Crystal	Symmetry	System	Theory	Remark	Result	measured
FeCoNi	#107	-	GGA-PBEsol	-	unit-cell parameter a 2.455 angstrom; c 10.62 angstrom; theoretical density 8.999 g/cm^3; mean nearest-neighbour distance 2.450 angstrom	-
GeSiCSn	#25	-	AM05	-	formation energy from the elements 0.4 eV per atom	-
Pd$_{3}$Ag$_{3}$Sn$_{2}$	#25	+6.75% [010]/[100] shear strain	GGA-PBEsol	-	density of electronic states g(E) within roughly 0.2 eV on either side of the Fermi level 0.416 states/eV per atom	-
TaGe2	P6222	-	GGA-PBEsol	-	volume 16 Å^3/atom	volume = 15.79 Å³/atom (diffraction)
PtGe	#221	-	GGA-PBE	doubtful	speed of sound (shear waves, polycrystal) 0.751 km/s	-
Pd8Ge3Si	Pmm2	-	MACE-MPA-0 (machine-learned potential)	-	volume 15 Å^3/atom	-
Cr2Se3	R-3	-	LDA	-	volume 18 Å^3/atom	volume = 19.49 Å³/atom (diffraction)
Se	#152	-	r²SCAN+D3(BJ)	doubtful: it relaxed to a cell whose proportions differ from the given one's by over 8%	calculated minimum direct band gap 1.267 eV	smallest direct gap = 1.95 eV (at an unstated temperature)
SrCaTi$_{2}$O$_{6}$	#123	-	GGA-PBE	doubtful: it includes the strain energy of another functional's geometry	formation energy from the elements -3.2 eV per atom	-
cubic K2TeBr6	Fm-3m	-	GGA-PBEsol	-	hole conductivity effective mass (directional harmonic mean) 1.554 m_0	-
GaAl$_{2}$Sb$_{3}$	#119	-	GGA-PBE	-	volume 30 Å^3/atom	-
Fe$_{7}$Pt$_{8}$Ni	#65	ε$_{biax}$ = -1% in the (001) plane	GGA-PBEsol	-	magnetic moment per atom 1.4 μ_B/atom	-
InScO$_{3}$	#148	at the lattice parameters of InGaO$_{3}$	HSEsol	-	calculated band gap 5.4 eV	-
Al$_{3}$PAs$_{2}$	#44	-	GFN1-xTB (tight binding)	-	G$_{H}$ 31.76 GPa; VRH-averaged elastic modulus E 82.51 GPa; VRH Poisson's ratio 0.299; H$_{V}$ (empirical estimate) 4.796 GPa; v$_{L}$ (polycrystal) 5.733 km/s; speed of sound (shear waves, polycrystal) 3.070 km/s	-
Ga$_{4}$O$_{4}$TeSe	#65	-	LAK	doubtful: it includes the strain energy of another functional's geometry	formation energy from the elements -1.0 eV per atom	-
Gd$_{2}$SSe$_{2}$	#187	-	MACE-MPA-0 (machine-learned potential)	-	formation energy from the elements -1.8 eV per atom	-